Computed values

DFT-HSE06 run on Sc4AuGa3 [P4/mmm], (110) surface, 7.1 Å film (remark: doubtful) finished: density of states N(E) averaged over approximately EF ± 0.2 eV = 0.626 states/eV per atom
DFT-HSE06 run on cubic Al₃Ti, Mg_{Ti}, sublattice concentration 1/8 finished: density of states N(E) averaged over approximately EF ± 0.4 eV = 0.418 states/eV per atom
DFT-HSE06 run on TlGeI₃ [Pnma, No. 62], Mg_{Tl}, sublattice concentration 1/8 finished: ΔE_sub = 0.56 eV
DFT-r2SCAN run on ZrRb₂ClBr₅ [I4mm, No. 107], Se_{Cl}, sublattice concentration 1/4 finished: total magnetic moment per cell = 1 μ_B, highest spin moment of any atom = 0.554 μ_B
DFT-PBEsol run on HgZn2Te3 [Cm], neutral Hg vacancy (site 1 of 2), 36-atom cell (remark: doubtful) finished: total magnetic moment per cell = 0.137 μ_B, highest spin moment of any atom = 0.023 μ_B
BEEF-vdW run on Heusler GaNi₂Zr(1 1 0) surface [Fm3̄m, No. 225], 6.4 Å thick film finished: surface energy γ = 1.61 J/m²
DFT-PBEsol run on Co₂Nb [P6₃/mmc, No. 194] finished: average volume per atom = 12.2 Å3/atom; vs observed: Co2Nb (Fd-3m): volume = 12.95 Å³/atom (diffraction)
SevenNet-l3i5 (machine-learned potential) run on Pb₃SSe₂ [P2₁/m, No. 11], neutral V_{Se} (site 2 of 2), 24-atom host supercell, chemical potentials taken from the elemental phases finished: defect formation enthalpy ΔHf = 1.95 eV
DFT-r2SCAN run on PtRh₃(1 1 0) surface [P4/mmm, No. 123], 3.8 Å thick film finished: mean nearest-neighbour distance = 2.581 Å, film thickness (nucleus to nucleus) = 1.875 Å, minimum interatomic distance = 2.531 Å
DFT-PBEsol run on Zn₅Ir₂La₅, (100) surface slab, ~12 Å thick, indexed on the ordered crystal's axes finished: work function φ = 2.71 eV
PET-OMAD-S (machine-learned potential) run on AgRuTi₄ [P4/mmm, No. 123] finished: average volume per atom = 15.8 Å3/atom
DFT-PBEsol run on FePt2Au, (11-20) film, about 8 Å thick, with Cu for the outermost Au finished: density of states N(E) averaged over approximately EF ± 0.2 eV = 0.773 states/eV per atom, DOS spin polarization near EF = -37.25 %, highest spin moment of any atom = 3.114 μ_B
DFT-r2SCAN run on B2 RuAl [Pm-3m], Cd substituting for Ru, 1 in 16 finished: density of states N(E) averaged over approximately EF ± 0.4 eV = 0.642 states/eV per atom
DFT-r2SCAN run on InPd₁₂Zr₃ [P4/mmm, No. 123] finished: unit-cell edge length a = 3.999 Å, cell length c = 15.98 Å
rev-vdW-DF2 run on SnY₂Te₄ [C2/m, No. 12] (remark: doubtful: it includes the strain energy of another functional's geometry) finished: enthalpy of formation = -1.09 eV per atom
DFT-PBEsol run on WPdP₂ [P6₃/mmc, No. 194], As_{P}, sublattice concentration 1/16 finished: density of states N(E) averaged over approximately EF ± 0.4 eV = 0.301 states/eV per atom
LAK run on Tl2Pd3Se4 [Fmmm], (110) surface, 10.8 Å film (remark: doubtful: it includes the strain energy of another functional's geometry) finished: surface energy γ = 0.62 J/m²
DFT-HSE06 run on CdCu₂SiSSe₃(0 1 0) surface [Cm, No. 8], 8.0 Å thick film finished: electron affinity = 3.98 eV
DFT-r2SCAN run on AlCu₂Ta(1 1 0) surface [P4/mmm, No. 123], 10.1 Å thick film finished: surface energy γ = 1.99 J/m²
WC run on CoTi₅(101̄0) surface [P6₃/mmc, No. 194], 14.1 Å thick film (remark: doubtful: it includes the strain energy of another functional's geometry) finished: surface energy γ = 2.07 J/m²
DFT-PBEsol run on HgCs₂Br [Cmcm, No. 63] finished: lowest optical-branch frequency at the BZ center (negative for an imaginary mode) = 13.16 1/cm
DFT-PBEsol run on SnCu₂Sc₂ [P4/mbm, No. 127] finished: lowest optical-branch frequency at the BZ center (negative for an imaginary mode) = 83.09 1/cm
DFT-PBEsol run on Ni₂PdCo₃(1 0 1) surface [P4/mmm, No. 123], 4.9 Å thick film finished: work function φ = 4.93 eV
HLE17 run on MoSnPtS₆ [P312, No. 149], 2D form, 3-layer slab finished: electron affinity = 7.12 eV
DFT-PBEsol run on HfYB₄ [P3̄m1, No. 164], Zr_{Hf}, sublattice concentration 1/9 finished: density of states N(E) averaged over approximately EF ± 0.4 eV = 0.226 states/eV per atom
HSE06+D3 run on B₇N₄P₃ [Cm, No. 8], 2D form, 1 ML finished: ionisation energy = 4.81 eV
DFT-r2SCAN run on Mo₄V₃ [R3̄, No. 148], W_{Mo} (next to 2 Mo and 6 V), sublattice concentration 1/16 finished: ΔE_sub = 0.08 eV
DFT-HSE06 run on TlAsP₂Se₆ [P2₁, No. 4] finished: average bond length from Tl to its 12 closest atoms = 3.714 Å
DFT-PBEsol run on CoB(1 1 0) surface [Pnma, No. 62], 3.9 Å thick film finished: calculated energy band gap = 0.00 eV; vs observed: bulk CoB (Pnma): band gap = 0 eV (a metal, no gap)
r2SCAN+SOC run on Y₆GeTe₃Se₂(0 1 0) surface [C2/m, No. 12], 6.2 Å thick film (remark: doubtful: it includes the strain energy of another functional's geometry) finished: surface energy γ = 0.82 J/m²
r2SCAN+SOC run on Pt3Ag2 [P1] finished: density of states N(E) averaged over approximately EF ± 0.4 eV = 0.774 states/eV per atom
DFT-r2SCAN run on AsSeCl [C2/m, No. 12], 2D form, 3-layer slab finished: directionally averaged hole effective mass (harmonic mean) = 0.722 mₑ